When SnZrMg2O6 [Fm-3m, No. 225] is calculated with rigid-ion Morse (force field), the average volume per atom is 13.3 Å^3/atom.

When Al2GaB2N5 [R3m, No. 160] (under uniaxial strain of -2.4% in the [0001] direction) is calculated with DFT (PBE), the average volume per atom is 8.9 Å^3/atom.

Experiment gives unstrained TiNi (P21/m) a volume of 13.73 Å³/atom (diffraction). When TiNi [P21/m, No. 11] (-4.5% biaxial strain parallel to (010)) is calculated with DFT (r2SCAN), the average volume per atom is 12.9 Å^3/atom.

We ran optB88-vdW on Sc2TaNbO8 [P2] and found that its average volume per atom is 11.8 Å^3/atom.

We ran PET-MAD-S 1.6 (machine-learned potential) on AlInCdO4 [R3m, No. 160] (under 10 GPa) and found that its average volume per atom is 11.6 Å^3/atom.

In the lab, FePO4 (P3121) shows a volume of 13.66 Å³/atom (293 K, diffraction). We ran DFT (r2SCAN) on α-quartz-type iron(III) phosphate (remark: not the ground state) and found that its average volume per atom is 13.8 Å^3/atom.

We ran DFT (PBE) on AlGa5As6 [C222, No. 21] (+1% biaxial strain parallel to (001)) and found that its average volume per atom is 24.2 Å^3/atom.

When Hg2SeTe [C2/m, No. 12] is calculated with DFT-LDA, the average volume per atom is 24.6 Å^3/atom.

When CaMgAsI [Pmm2] is calculated with AM05, the average volume per atom is 36.4 Å^3/atom.

When Ni5Co3Si3Ge [Pm, No. 6] is calculated with DFT (PBEsol), the average volume per atom is 10.7 Å^3/atom.

When ZnGePAs [R3m, No. 160] (-1% biaxial strain parallel to (0001)) is calculated with DFT-LDA, the average volume per atom is 20.4 Å^3/atom.

In the lab, SiO2 (P3221) shows a volume of 12.57 Å³/atom (diffraction). We ran DFT (PBEsol) on low quartz (silicon dioxide) and found that its average volume per atom is 12.8 Å^3/atom.

We ran DFT (r2SCAN) on Cd3ZnSe4 [P-43m, No. 215] and found that its average volume per atom is 27.1 Å^3/atom.

We ran PET-MAD-S 1.6 (machine-learned potential) on ScLaF6 [P-3m1, No. 164] and found that its average volume per atom is 14.9 Å^3/atom.

When B2 MoW [Pm-3m, No. 221] is calculated with SevenNet-0 (machine-learned potential), the average volume per atom is 16.1 Å^3/atom.

When Li3P (P63/mmc) is measured, the volume is 14.63 Å³/atom (167 K, diffraction). We ran DFT (PBEsol) on hexagonal Li3P [P63/mmc] and found that its average volume per atom is 14.6 Å^3/atom.